Crystal  Symmetry  measured  Method  r2SCAN volume at 300 K including vibrational effects [A^3/atom]
chalcopyrite cadmium germanium diphosphide  -  volume 22.15 Å³/atom (diffraction)  r²SCAN, at 300 K with vibrations  22.63
Ag2 Se3 Si1  P2<sub>1</sub>/c, #14  -  r²SCAN, at 300 K with vibrations  24.77